How well do first-principles methods describe Pb5Cu2(CO3)(SO4)3(OH)6 (Pmn21)?

Density
- calculated, r2SCAN+U+rVV10: 5.81 g/cm³
- calculated, r2SCAN+rVV10: 5.81 g/cm³
- calculated, r2SCAN: 5.62 g/cm³
- lab: 5.76 g/cm³ (caledonite, experimental)

Volume
- calculated, r2SCAN+U+rVV10: 12.13 Å³/atom
- calculated, r2SCAN: 12.55 Å³/atom
- calculated, r2SCAN+rVV10: 12.14 Å³/atom
- lab: 12.39 Å³/atom (diffraction)